Computed values

rutile MgF2 (No. 136) | PBEsol | calculated minimum direct band gap: 6.871 eV; vs experiment: optical gap 11.8 eV (single crystal)
NbW (No. 221) | PBEsol | lattice constant a: 3.207 angstrom | ρ: 13.94 g/cm³ | mean nearest-neighbour distance: 2.777 angstrom
alpha-Li2O, at p = 3 GPa | GW (G₀W₀@LDA) | calculated Eg: 7.78 eV; vs experiment: Li2O (Fm-3m) at ambient pressure: band gap 8.0 eV (single crystal)
Ir3Rh (P-6m2) | LDA (remark: doubtful) | ⟨vF⟩: 4.716 10⁵ m/s
zinc-blende CdTe (F-43m), +1% biaxial strain in the (001) plane | LDA | effective mass of electrons: 0.05 m0; vs experiment: unstrained CdTe (F-43m): electron mass 0.11 m_e (298 K)
AlGaP2 (P-4m2) | PBEsol | heat of formation: -0.49 eV atom⁻¹
wurtzite ZnTe (P63mc), at 6 GPa | PBEsol (remark: doubtful) | orientation-averaged phonon thermal conductivity at 300 K: 12.48 W/m·K | 300 K lattice thermal conductivity (LTC) transverse to the c axis: 12.19 W/m·K | mean κ_lat of the monoisotopic crystal at T = 300 K: 13.06 W/m·K; vs experiment: ZnTe (cubic, F-43m) at ambient pressure: thermal conductivity 0.18 W/(cm K) (300 K)
YS (No. 225), in the YSe lattice | r2SCAN | elastic modulus C44: 22.70 GPa | direction-averaged ωp: 6.175 eV | direction-averaged ρλ: 11.08 10⁻¹⁶ Ω m² | Voigt-Reuss-Hill Poisson ratio ν_VRH: 0.253 | longitudinal wave velocity of the polycrystalline aggregate: 4.863 km s⁻¹ | transverse acoustic velocity vT in polycrystalline form: 2.797 km s⁻¹; vs experiment: YS (Fm-3m): longitudinal speed of sound 5.79 km/s (from the elastic constants, on a single crystal); unstrained YS (Fm-3m): C44 30 GPa, Poisson's ratio 0.284 (single crystal, isotropic average of ultrasonic single-crystal elastic constants), transverse speed of sound 3.181 km/s (single crystal, isotropic average of ultrasonic single-crystal elastic constants)
SrGaSiH (No. 156) | PBEsol | elastic modulus C33: 66.14 GPa | elastic modulus C44: 44.35 GPa | Voigt-Reuss-Hill Poisson ratio ν_VRH: 0.180 | longitudinal wave velocity of the polycrystalline aggregate: 5.202 km s⁻¹ | transverse acoustic velocity vT in polycrystalline form: 3.250 km s⁻¹ | Debye temperature derived from elastic moduli: 406.1 K
cubic BAs (F-43m), +3% biaxial strain in the (001) plane, other dimensions held | PBEsol | calculated Eg: 0.71 eV; vs experiment: unstrained BAs (cubic (zinc blende), F-43m): band gap 1.82 eV (single crystal, 300 K, UV-visible absorption)
TiWMoNi (F-43m) | PBEsol | elastic modulus C44: 100.8 GPa | Voigt-Reuss-Hill Poisson ratio ν_VRH: 0.351 | longitudinal wave velocity of the polycrystalline aggregate: 5.459 km s⁻¹ | transverse acoustic velocity vT in polycrystalline form: 2.618 km s⁻¹ | Debye temperature derived from elastic moduli: 361.5 K
MgNi2Sn (Fm-3m) | WC | volume per atom: 14.3 Å³/atom; vs experiment: volume 14.17 Å³/atom (diffraction)
NaNCO (R3m) | r2SCAN | volume per atom: 13.8 Å³/atom; vs experiment: volume 13.93 Å³/atom (diffraction)
B1 MgS | PBEsol | volume per atom: 17.4 Å³/atom; vs experiment: volume 17.61 Å³/atom (diffraction)
BeTe (No. 216), biaxial ε∥ = +1.5%, (001) plane | PET-OMAD-S (machine-learned potential) | orientation-averaged phonon thermal conductivity at 300 K: 79.39 W/m·K | 300 K lattice thermal conductivity (LTC) transverse to the c axis: 79.75 W/m·K | κph ∥ c at 300 K: 78.69 W/m·K | mean κ_lat of the monoisotopic crystal at T = 300 K: 153.9 W/m·K
CuAl3 (I4/mmm) | MACE-MPA-0 (machine-learned potential) | heat of formation: -0.02 eV atom⁻¹